First-principles data

Compound; Symmetry; Case; observed; Theory; Remark; Result
Zr2CoSi2; Immm; -; -; DFT (r2SCAN); -; formation energy per atom -0.87 eV atom⁻¹
C4H5BrClN3; P-1; under biaxial strain of +3% in the (001) plane; -; r2SCAN+D3(BJ); doubtful; effective mass of electrons 3.41 m₀
CsRbCu2SSe; Amm2; -; -; LAK; doubtful: it includes the strain energy of another functional's geometry; formation energy per atom -0.94 eV atom⁻¹
Cd3HgSe4; Pm; under biaxial strain of -3.6% in the (100) plane; -; DFT (r2SCAN); -; computed VBM–CBM gap 0.46 eV
Bi6TeO12; R-3; -; -; DFT (r2SCAN); -; "lattice constant a 10.46 Å; c-axis lattice parameter 9.354 Å; calculated density 8.837 g/cc; mean nearest-neighbour distance 2.093 Å"
ilmenite-type lithium metaniobate; -; uniaxial strain ∥ [1-100]: +0.75%; unstrained LiNbO3 (R3c): smallest direct gap 4.12 eV (optical absorption); DFT (r2SCAN); -; computed lowest direct bandgap 4.367 eV
Cr7Ge; Pm-3; +1% biaxial strain in the (111) plane; -; HISS; -; computed VBM–CBM gap 0.00 eV
Rh3IrAl4; P4/mmm; under biaxial strain of +2% in the (110) plane; -; DFT (r2SCAN); -; "lattice constant a 2.988 Å; c-axis lattice parameter 12.18 Å; calculated density 9.305 g/cc; mean nearest-neighbour distance 2.571 Å; shortest Al–neighbor distance in the first coordination shell 2.568 Å; distance from Al to its farthest first-shell neighbor 2.645 Å"
LaY3Zn3Ga; R-3m; ordering with R-3m symmetry, 50% of pairs unlike; -; DFT (r2SCAN); -; formation energy per atom -0.45 eV atom⁻¹
NbTa8; I4/mmm; -; -; PET-OMat-S (machine-learned potential); -; compression modulus 186 GPa
NiAg3O6; Cmmm; -; -; MS0; doubtful: it includes the strain energy of another functional's geometry; formation energy per atom -0.21 eV atom⁻¹
RbK4CuSb2; R-3m; -; -; DFT (r2SCAN); -; "elastic stiffness constant C13 4.97 GPa; elastic stiffness constant C33 44.04 GPa; elastic stiffness constant C44 1.15 GPa; Poisson's ratio (Hill) 0.360"
scheelite calcium wolframate; -; under biaxial strain of +2% in the (100) plane; -; DFT-PBEsol; -; effective mass of electrons 3.17 m₀
VNi2Te6; C2/m; -; -; rVV10; -; "lattice constant a 12.54 Å; b-axis lattice constant 3.798 Å; c-axis lattice parameter 10.87 Å; calculated density 6.598 g/cc; mean nearest-neighbour distance 2.626 Å; interaxial angle β in the conventional cell 114.7 deg"
Ba2YAgO4; P4/mmm; -; -; DFT (r2SCAN); -; volume per atom 20.1 Å^3/atom
Ir3Fe3Cu2; Cmmm; under biaxial strain of -2.4% in the (001) plane; -; DFT (r2SCAN); -; total magnetic moment per atom 1.37 μB/atom
LiYbO2 (lithium ytterbium oxide); R-3m; -; -; BEEF-vdW; 4f levels left out; "hole conductivity effective mass (directional harmonic mean) 1.769 m₀; shear modulus (VRH average) 41.31 GPa; Hill Young's modulus EH 107.8 GPa; elastic stiffness constant C11 254.0 GPa; elastic stiffness constant C12 71.58 GPa"
Rb5AgO2Se; P4/mmm; -; -; DFT-PBEsol; -; formation energy per atom -0.98 eV atom⁻¹
tetragonal La2CoO4; I4/mmm; -; -; PET-OMat-S (machine-learned potential); -; compression modulus 97 GPa
Nb3SbO8F4; Pmm2; -; -; hybrid DFT (HSE06); -; computed VBM–CBM gap 3.54 eV
CaLaIrZn; Amm2; -1.5% uniaxial strain along [001]; -; DFT (r2SCAN); -; "D(E) averaged from about 0.2 eV below to about 0.2 eV above EF 0.614 states/eV per atom; mean carrier speed at the Fermi energy 3.787 10⁵ m/s; strain-induced change in total energy 0.935 meV atom⁻¹; σ (uniaxial, tension positive) -0.905 GPa"
PdAg4Zn4; I4/mmm; -; -; DFT-PBEsol; -; "D(E) averaged from about 0.2 eV below to about 0.2 eV above EF 0.312 states/eV per atom; shear modulus (VRH average) 27.25 GPa; Hill Young's modulus EH 76.09 GPa; elastic stiffness constant C11 156.4 GPa; elastic stiffness constant C12 93.17 GPa; elastic stiffness constant C13 117.9 GPa"
HfTiZr2O2; P1; at 3 GPa; -; DFT (r2SCAN); -; "lattice constant a 5.978 Å; b-axis lattice constant 5.981 Å; c-axis lattice parameter 6.332 Å; calculated density 8.308 g/cc; mean nearest-neighbour distance 2.226 Å; shortest Zr–neighbor distance in the first coordination shell 2.243 Å"
BaAl2TiO6; P4/mmm; -; -; SevenNet-0 (machine-learned potential); -; lowest q = 0 optical phonon frequency ν_opt (minus sign if imaginary) -380.7 cm^-1
Cd3ZnS2Te2; P3m1; -; -; DFT-PBEsol; -; lowest q = 0 optical phonon frequency ν_opt (minus sign if imaginary) 23.61 cm^-1
Sn6Ge5Si; P3m1; under biaxial strain of -0.8% in the (0001) plane; -; DFT (r2SCAN); doubtful; strain-induced change in total energy 1.422 meV atom⁻¹
Mg2PdAl; P4/mmm; uniaxial strain ∥ [100]: -3.6%; -; LAK; -; computed VBM–CBM gap 0.00 eV
MgAl2SnO6; P-3m1; -; -; MACE-MPA-0+D3(BJ) (machine-learned potential); -; "elastic stiffness constant C44 53.04 GPa; Poisson's ratio (Hill) 0.264"
W3Mo2Ru3; Pm; at a pressure of 10 GPa; -; DFT (LDA); -; D(E) averaged from about 0.2 eV below to about 0.2 eV above EF 0.981 states/eV per atom
W5Sn; Cmmm; -; -; AM05; doubtful: it includes the strain energy of another functional's geometry; formation energy per atom 0.33 eV atom⁻¹
NbReSe4; Pm; -; -; HSE06+D3(BJ); -; "computed lowest direct bandgap 1.677 eV; hole conductivity effective mass (directional harmonic mean) 0.898 m₀"
Hf8V3CrIr4; Pm-3m; -; -; DFT-PBEsol; -; volume per atom 16.8 Å^3/atom